We ran PBEsol on Cu3PtZn in C2/c and found that its mean atomic volume is 12.5 A^3/atom.
When KNbO3 in P4mm (-2% biaxial strain in the (110) plane) is calculated with r²SCAN, the mean atomic volume is 12.6 A^3/atom. Experimentally, unstrained KNbO3 (P4mm) has a volume of 12.98 Å³/atom (diffraction).
When sulvanite-type Cu3NbS4 is calculated with PBEsol, the mean atomic volume is 20.1 A^3/atom. Measurements on it find a volume of 20.80 Å³/atom (294 K, diffraction).
We ran HSE06 on NbPdNO in P4/nmm and found that its mean atomic volume is 10.6 A^3/atom.
When Hg2Zn2STe3 in R3m is calculated with LDA, the mean atomic volume is 28.1 A^3/atom.
When SrLaLiSTe2 in Cmcm is calculated with r²SCAN, the mean atomic volume is 29.6 A^3/atom.
We ran MACE-MPA-0 (machine-learned potential) on Nb2V2C3 in C2/m and found that its mean atomic volume is 11.4 A^3/atom.
When CdHg3STe3 in Amm2 is calculated with N12, the mean atomic volume is 32.8 A^3/atom.
When ZrGe in Pnma is calculated with PET-OMAD-S (machine-learned potential), the mean atomic volume is 18.3 A^3/atom.
When HfSi5N8 in I-4 (biaxial ε∥ = +3%, (001) plane) is calculated with PET-OMat-S (machine-learned potential), the mean atomic volume is 10.9 A^3/atom.
We ran rMS-RPBEl on Zr4SiN5 in R-3m and found that its mean atomic volume is 11.3 A^3/atom.
When Y3Ru2Zn4 in C2/m (biaxial ε∥ = +2%, (001) plane) is calculated with PET-OMat-S (machine-learned potential), the mean atomic volume is 20.1 A^3/atom.
We ran HSE06 on CaScMg4Cu4 in P-1 and found that its mean atomic volume is 20.4 A^3/atom.
We ran HSE06 on Cd5Be3S7Te in Cm and found that its mean atomic volume is 21.7 A^3/atom.
We ran r²SCAN on Sr2Ca2Mg2P2BiSb in Cm and found that its mean atomic volume is 29.1 A^3/atom.
When AuAg2Sn3 in P63/mmc is calculated with PBEsol, the mean atomic volume is 22.4 A^3/atom.